Crystal; Symmetry; Case; Theory; Remark; Result; expt.
KBiTi2O6; I4mm; -; HSE06; -; calculated band-gap energy 4.08 eV; K0.5Bi0.5TiO3 (alloy, P4mm): optical gap = 3.01 eV (ceramic, direct, (αhν)^2 plot, UV-visible Tauc plot)
ScCu4Sn; F-43m; -; r2SCAN, for the best-conducting or the mean polarisation; above a zero of ε1 at 0.73 eV that is too damped to count; E_pl of the lowest plasmon mode (best-conducting or average polarization) 14.08 eV; -
LiAl3; I4/mmm; -; r²SCAN; -; "flat-surface solar absorptance 20 %; plasmonic figure of merit −ε′/ε″ at 300 nm 2.91; reflectance R at λ = 300 nm 84 %; luminous transmittance in daylight (10 nm film) 9 %; ΔR between polarizations at 300 nm 0 points"; -
Th4Si3Te2; P-3m1; -; r²SCAN; -; net magnetic moment μ 0.00 μB per atom; -
rhombohedral CdUO4; -; -; r²SCAN; -; net magnetic moment μ 0.00 μB per atom; -
CaAu2Ge2; I4/mmm; compare: mixture; RPBE; -; "volume V from the Hammer–Hansen–Nørskov functional (RPBE) 21.85 Å³ per atom; RPBE formation energy -0.426 eV per atom"; volume = 20.08 Å³/atom (diffraction)
BaMg2RhH8; Pmmm; -; r2SCAN+rVV10, for the best-conducting or the mean polarisation; -; E_pl of the lowest plasmon mode (best-conducting or average polarization) 2.11 eV; -
LiAlF4; Cccm; -; HSE06; -; calculated minimum direct band gap 9.82 eV; -
Ti2CN; R-3m; -; r²SCAN; -; maximum zone-center phonon frequency without the nonanalytic correction 711 cm⁻¹; -
GaAlGeO5; Cc; -; r²SCAN; -; "m*_DOS,e 0.33 m0; effective electron mass m_n* in the direction of lowest mass 0.32 m0; maximum directional electron effective mass 0.36 m0; energy separation to the next conduction band at the CBM 2.75 eV; m*_DOS,h 5.70 m0; smallest principal effective mass of holes 1.23 m0"; -
Cd5Te4Cl2; C2; -; r2SCAN+rVV10; or more; highest hole effective mass in any crystal direction 50 m0; -
Co3ScO6; C2/m; -; r²SCAN; -; static dielectric constant ε_0 13.1; -